DFT results

With DFT-LDA, we obtain for B1 titanium monocarbide a volume of 9.7 Å³/atom. As measured, it has a volume of 10.13 Å³/atom (diffraction).
Calculations on pyrochlore silver tantalate (-1.2% equibiaxial strain in (110)) with r2SCAN meta-GGA yield an energy relative to the unstrained cell of 3.339 meV/atom and a mean in-plane stress, positive in tension of -3.167 GPa.
With r2SCAN meta-GGA, we obtain for SnCd₇ (space group P4/mmm, #123) a density of states within about 0.2 eV of the Fermi level of 0.352 states/eV per atom.
Calculations on Al₃GaP₂Sb₂ (space group P-4m2, #115) (+1% equibiaxial strain in (001)) with GW (G0W0 from PBE) yield a calculated smallest direct gap of 1.393 eV.
Calculations on AlInSe₃ (space group P6₃/mmc, #194) with DFT (PBE) yield an elastic constant C44 of 30.27 GPa.
Calculations on L10 NiCu (space group P4/mmm) with rSCAN (remark: doubtful) yield a density of states within about 0.2 eV of the Fermi level of 0.968 states/eV per atom.
Calculations on VTaTi₆C₄ (space group Cm, #8) (under 3 GPa) with r2SCAN meta-GGA yield a density of states within about 0.4 eV of the Fermi level of 0.588 states/eV per atom.
With optB88-vdW, we obtain for MoReS3Se (space group Pmm2) (-0.8% uniaxial strain along [010]) a calculated band gap of 0.00 eV.
Calculations on Ga3B3N5As (space group P3m1) with r2SCAN+rVV10 yield a volume of 10.1 Å³/atom.
Calculations on BiAgCs₂IBr₅ (space group I4mm, #107) (under 4 GPa) with DFT (PBEsol) yield a volume of 32.4 Å³/atom.
Calculations on hexagonal Ni2In (space group P63/mmc) with DFT (PBE) yield a density of 9.077 g/cm³, a mean distance to the nearest neighbour of 2.539 Å, a lattice constant a of 4.320 Å, a lattice constant c of 5.257 Å and a mean distance from the In site to its 11 nearest neighbours of 2.696 Å. Experimentally, it has a = 4.18, c = 5.13 Å (B82).
Calculations on aluminum orthophosphate (space group I-4, #82) with r2SCAN meta-GGA yield a calculated band gap of 6.49 eV. In experiments on AlPO4 (phase not stated), the optical gap is 8.1 eV.
With DFT (PBEsol), we obtain for AgSrAs (space group P6₃/mmc, #194) a lattice constant a of 4.490 Å, a lattice constant c of 8.297 Å, a density of 6.200 g/cm³ and a mean distance to the nearest neighbour of 2.835 Å. Experimentally, AgSrAs (P63/mmc) has a = 4.528, c = 8.294 Å (powder XRD).
With DFT (PBE), we obtain for Ti3Sn3N8 (space group P-6) a mean electron effective mass of 0.46 m_e.
Calculations on In2GaAlO6 (space group P-6m2) with WC yield a calculated band gap of 1.64 eV.
Calculations on rock-salt ScN (space group Fm-3m) with DFT (PBEsol) yield a volume of 11.2 Å³/atom. As measured, ScN (Fm-3m) has a volume of 10.94 Å³/atom (diffraction).
With r2SCAN meta-GGA, we obtain for ordered GaP₀.₂₅As₀.₇₅ (space group Cm, #8) a hole mass (harmonic mean over directions) of 0.176 m_e.
Calculations on Al₃PAs₂ (space group P3m1, #156) with revPBE yield a calculated smallest direct gap of 2.104 eV.
With DFT (PBEsol), we obtain for CuAgCl₂ (space group R-3m, #166) a lowest optical phonon at the zone centre (negative if imaginary) of -42.34 cm⁻¹.
With PET-OMAD-S+D3(BJ) (machine-learned potential), we obtain for ordered Ge₀.₂₅Si₀.₇₅O₂ (space group Pmmm, #47) (+2.4% equibiaxial strain in (001)) an energy relative to the unstrained cell of 21.83 meV/atom and a mean in-plane stress, positive in tension of 17.23 GPa.
With PET-OMat-S (machine-learned potential), we obtain for spinel mercury thiochromite (-3% strain applied along the [001] axis) a volume of 19.6 Å³/atom.
With r2SCAN+rVV10, we obtain for calcium subnitride (space group R-3m, #166) (remark: without LO-TO splitting) a highest zone-center phonon frequency of 423 cm-1.
With PBE+D3(BJ), we obtain for VHfS₄ (space group P-6m2, #187) (spin-polarized, FM) a volume of 18.9 Å³/atom.
Calculations on ordered Cd₀.₂Zn₀.₈S (space group I-4m2, #119) with DFT (PBEsol) yield a volume of 20.3 Å³/atom.